DFT results

Crystal, Symmetry, Case, Functional, Remark, Volume [Å³/atom], observed
sodium lanthanum titanate (NaLaTi₂O₆), Fm3̄m, at 12 GPa, PET-MAD-S 1.6 (machine-learned potential), -, 10.9, -
indium gallium antimonide (In₂GaSb₃), Imm2, -, DFT (r2SCAN), -, 33.0, -
SnGeSi2O8, Cmm2, +2.4% uniaxial strain along [100], MACE-MPA-0+D3(BJ) (machine-learned potential), -, 9.5, -
Ba2TiPbO6, Amm2, -, DFT (r2SCAN), -, 14.6, -
Cd2HgS2Se, P3m1, -, DFT-PBE, -, 27.6, -
Cu₂HgSiSe₄, I4̄, at 2 GPa, DFT-PBEsol, -, 21.5, -
copper gallium tungsten oxide (CuGaW₂O₈), C2/c, -1% biaxial strain in the (100) plane, PET-MAD-S 1.6 (machine-learned potential), -, 10.6, -
potassium yttrium sulfide (KYS₂), R3̄m, at 1 GPa, DFT-PBE, -, 25.5, "KYS2 (R-3m) at ambient pressure: volume 25.54 Å³/atom (293 K, diffraction)"
LaNi₃ intermetallic, R3̄m, +1% uniaxial strain along [1-100], PET-OMat-S (machine-learned potential), -, 15.3, unstrained LaNi3 (R-3m): volume 15.56 Å³/atom (diffraction)
ordered W₀.₇₅Mo₀.₂₅S₀.₅Te₁.₅, Pm, -2.4% uniaxial strain along [100], rev-vdW-DF2, -, 24.1, -
chalcopyrite copper gallium ditelluride, -, +1.6% biaxial strain in the (001) plane, PET-OMAD-S (machine-learned potential), -, 27.2, -
TaW₂ intermetallic, I4/mmm, -, DFT-PBEsol, -, 16.1, -
Sr₃BAsO₃, P6₃/mmc, -, MACE-MPA-0 (machine-learned potential), -, 19.7, -
titanium ruthenium oxide (TiRuO₃), R3c, -, DFT-PBE, -, 10.4, -
L12 FePt₃, -, -, CHGNet 0.3.0 (machine-learned potential), not the ground state, 14.7, volume 14.42 Å³/atom (diffraction)
magnesium cadmium zinc oxide (Mg₃CdZn₂O₆), Cm, +1.2% biaxial strain in the (001) plane, MACE-MPA-0 (machine-learned potential), -, 13.1, -
CuAu-ordered GaP₀.₅As₀.₅, -, -, DFT-PBEsol, -, 21.8, -
Ga3AlAs4, Pmm2, +1% biaxial strain in the (100) plane, PET-OMAD-S (machine-learned potential), -, 23.1, -
InGa₂SbAs₂, P3m1, -, DFT-PBEsol, -, 26.5, -
ordered In₀.₅Al₀.₅Bi, R3m, -, PET-MAD-S 1.6 (machine-learned potential), -, 35.2, -
TaRu intermetallic, P4/mmm, +2% biaxial strain in the (110) plane, DFT-PBE, -, 16.3, unstrained TaRu (P4/mmm): volume 15.37 Å³/atom (diffraction)
anhydrous lithium hydroxide (LiOH), P4/nmm, +1.5% uniaxial strain along [100], PBE+D3(BJ), -, 8.4, unstrained LiOH (P4/nmm): volume 9.08 Å³/atom (diffraction)
PtSi₂C₂Sn, Imm2, -, DFT-PBEsol, -, 14.2, -
strontium titanium tin oxide (Sr₂TiSnO₆), I4/m, +3% uniaxial strain along [001], SevenNet-l3i5 (machine-learned potential), -, 13.1, -